DFT results

Task: estimate the DFT-r2SCAN result for CdMgSTe in Pmm2 (-2.25% biaxial strain in the (100) plane, other dimensions held) (remark: without LO-TO splitting).
Answer: highest zone-center phonon frequency 352 cm-1

Task: estimate the SG4 result for Au₂CuSn in R3m ((101̄0)-plane biaxial strain: -0.5%).
Answer: volume 18.3 Å³/atom

Q: What does DFT-PBEsol give for Pb₄SnS₃Se₂ in Imm2?
A: The volume is 26.4 Å³/atom.

Task: estimate the HSE06+D3 result for 1T-HfSe₂ (+3% [11̄00]/[0001] shear strain) (remark: without LO-TO splitting).
Answer: highest zone-center phonon frequency 228 cm-1

Task: estimate the HSE06+D3(BJ) result for PtSSe in R-3m.
Answer: calculated smallest direct gap 1.277 eV

Task: estimate the HSE06+D3(BJ) result for YFClI in R3m (remark: doubtful).
Answer: hole mass (harmonic mean over directions) 0.618 m_e

Task: estimate the SCAN+rVV10 result for TlHSe in P1̄.
Answer: hole mass (harmonic mean over directions) 1.767 m_e

Q: What does r2SCAN+rVV10+SOC give for ordered Hg₀.₇₅Zn₀.₂₅Se₀.₂₅Te₀.₇₅ in Cm?
A: The calculated band gap is 0.00 eV.

Q: What does DFT-HSE06 give for KTlSeS in Ima2 (+1.5% uniaxial strain along [010])?
A: The calculated band gap is 2.12 eV.

Task: estimate the HISS result for SrTiO₃ in R3̄ ((101̄0)-plane biaxial strain: +1.5%).
Answer: calculated smallest direct gap 6.135 eV
When unstrained SrTiO3 (Pm-3m) is measured, the smallest direct gap is 3.85 eV (spectroscopic ellipsometry at room temperature).

Q: What does HISS+SOC give for TiRhCu₂ in I4/mmm?
A: The calculated band gap is 0.00 eV.

Task: estimate the DFT (LDA) result for Ga₅AlP₂As₄ in R3 (+3.6% strain applied along the [11̄00] axis).
Answer: calculated smallest direct gap 0.528 eV

Q: What does DFT-PBEsol give for Ta3Ru4Cu in Pmmm (+4.5% uniaxial strain along [001], other dimensions held) (remark: without LO-TO splitting)?
A: The highest zone-center phonon frequency is 219 cm-1.

Task: estimate the MVS result for ZrNi₄Ag in F4̄3m ((001)-plane biaxial strain: -1.2%).
Answer: density of states within about 0.2 eV of the Fermi level 0.671 states/eV per atom

Task: estimate the SOGGA11 result for Zr2As in I4/mmm (at 4 GPa).
Answer: density of states within about 0.2 eV of the Fermi level 0.569 states/eV per atom

Task: estimate the DFT-PBEsol result for Cu2Al3 in P-3m1 (on the lattice of Ru2Al3) (remark: without LO-TO splitting).
Answer: highest zone-center phonon frequency 331 cm-1